Crystal & Space group & System & Theory & Remark & Result & lab value \\
\hline
Pd-Au-Ag-In compound Pd$_{5}$AuAgIn$_{5}$ & Cm & biaxially strained by -1% in the (100) plane & r²SCAN & - & longest Pd–X distance (X = first-shell neighbor) 2.848 angstrom; strain perpendicular to the (100) plane 0.827 % & - \\
B19 TiPt & Pmma & - & r²SCAN-L & - & volume per atom 15.6 A^3/atom & TiPt (Pm-3m): volume = 16.26 Å³/atom (diffraction) \\
C$_{4}$H$_{4}$O$_{2}$ & P$\bar{1}$ & under 2 GPa pressure & rVV10 & doubtful & direction-averaged hole mass m$_{h}$ (harmonic mean) 2.298 m₀ & - \\
Mn-Fe-Ni compound Mn$_{2}$Fe$_{2}$Ni$_{3}$ & Imm2 & - & MEAM (force field) & - & bulk modulus 165 GPa & - \\
zirconium monosulfide & P4/nmm & +2% [100] uniaxial strain, lateral dimensions fixed & LAK & - & density of states N(E) averaged over approximately E$_{F}$ ± 0.2 eV 0.644 states/eV per atom; Fermi-surface average of v$_{F}$ 4.722 10⁵ m/s & - \\
Pt$_{4}$S$_{6}$SeTe & P3m1 & - & LDA & - & density of states N(E) averaged over approximately E$_{F}$ ± 0.4 eV 0.223 states/eV per atom & - \\
V$_{3}$Te (vanadium telluride) & I$\bar{4}$2m & - & r²SCAN+D3(BJ)-ATM & - & E$_{form}$ 0.01 eV/atom & - \\
tetragonal dimolybdenum nitride & - & shear strain of +1.2% between the [110] and [001] directions & r²SCAN & - & density of states N(E) averaged over approximately E$_{F}$ ± 0.2 eV 0.666 states/eV per atom; strain-induced change in total energy 0.261 meV per atom; shear component of the stress tensor 0.633 GPa & - \\
TaSiAs & P3$_{1}$12 & - & HSE06 & doubtful: the average over energy may be far from the value at the Fermi level itself, and can even change the other way & density of states N(E) averaged over approximately E$_{F}$ ± 0.2 eV 0.367 states/eV per atom & - \\
Pb$_{2}$SnZnS$_{4}$ (lead tin zinc sulfide) & Pm & under 2 GPa pressure & HSE06 & - & unit-cell edge length a 6.988 angstrom; b lattice parameter 3.754 angstrom; c lattice constant 8.417 angstrom; crystal density 5.731 g/cm³; average nearest-neighbour interatomic distance 2.489 angstrom; shortest Pb–neighbor distance in the first coordination shell 2.665 angstrom & - \\
K$_{3}$BrI$_{2}$ & Imm2 & - & B3PW91 & - & calculated direct band gap 5.413 eV & - \\
Mn-Co-Sn compound Mn$_{3}$CoSn$_{4}$ & P4/mmm & - & SOGGA & - & calculated band gap E$_{g}$ 0.00 eV & - \\
IrPt & R-3m & - & PET-OMAD-S (machine-learned potential) & - & E$_{form}$ 0.06 eV/atom & - \\
Ca2AlGaN2 & P4mm & - & r²SCAN-L & doubtful & density of states N(E) averaged over approximately E$_{F}$ ± 0.4 eV 0.166 states/eV per atom & - \\
zinc thioindate & - & 2D form & MACE-MPA-0 (machine-learned potential) & - & average two-dimensional elastic modulus E$_{2D}$ 78.66 N/m & - \\
Yb-Co-In compound YbCoIn$_{2}$ & Cmcm & - & MACE-MPA-0 (machine-learned potential) & without LO-TO splitting & maximum zone-center phonon frequency (no LO-TO splitting) 164 cm-1 & - \\